PtCuAl6 (P4/mmm), under 6 GPa pressure / DFT-r2SCAN / volume per atom: 14 Å3/atom
W4C3 (R-3m) / vdW-DF-cx / volume per atom: 11 Å3/atom
IrAuCu4 (Pmmm) / PET-OMat-S (machine-learned potential) / G_H: 44.80 GPa / Hill-averaged Young's modulus: 123.0 GPa / polycrystalline Poisson's ratio ν (Hill average): 0.373 / longitudinal sound speed in the polycrystalline material: 4.087 km/s / shear sound speed (polycrystalline): 1.838 km/s / elastic-constant Debye temperature T_D: 259.7 K
Co4Ag (R-3m) / EAM (force field) / G_H: 52.96 GPa / Hill-averaged Young's modulus: 142.8 GPa / second-order elastic constant C11: 242.3 GPa / second-order elastic constant C12: 118.8 GPa / second-order elastic constant C13: 105.1 GPa / second-order elastic constant C33: 270.1 GPa
rock-salt CdO, biaxially strained by +2% in the (110) plane / MS2 / volume per atom: 13 Å3/atom [expt.: unstrained CdO (Fm-3m): volume = 12.95 Å³/atom (diffraction)]
ZrMn6GaSn5 (P-6m2) / HSE12s / calculated E_gap: 0.0 eV
Sr6N2BiSb (Fm-3m) / mBJ / electron band mass: 0.27 mₑ
BeMg2SeTe2 (Imm2), (010) plane strained biaxially by +2.4%, remaining dimensions unchanged / HSEsol / calculated direct band gap: 2.578 eV / median energy of optical excitations: 5.930 eV
Li4ZrS4 (I-42m) / DFT (LDA) / electron band mass: 0.67 mₑ
SPF3 (Pnma) / vdW-DF-cx (remark: doubtful: it includes the strain energy of another functional's geometry) / E_f: -0.8 eV per atom
PbVF6 (R-3) / DFT-r2SCAN / magnetization M: 0.1 Bohr magnetons per atom
Mo2VSe6 (C2/m) / optB88-vdW / magnetization M: 0.0 Bohr magnetons per atom
SiGe5 (P21/m) / DFT-r2SCAN / density: 4.864 g/cm³ / mean NN distance: 2.419 angstrom / unit-cell edge length a: 6.889 angstrom / b: 3.981 angstrom / length of lattice vector c: 9.742 angstrom / conventional-cell β: 90.03 °
Ta5NbC3 (P31m) / DFT-r2SCAN / volume per atom: 14 Å3/atom
CN6O (Pnma), under 4 GPa pressure / DFT-r2SCAN / calculated direct band gap: 3.657 eV
VFeCoPt (Pmmm) / DFT-r2SCAN (remark: doubtful) / volume per atom: 13 Å3/atom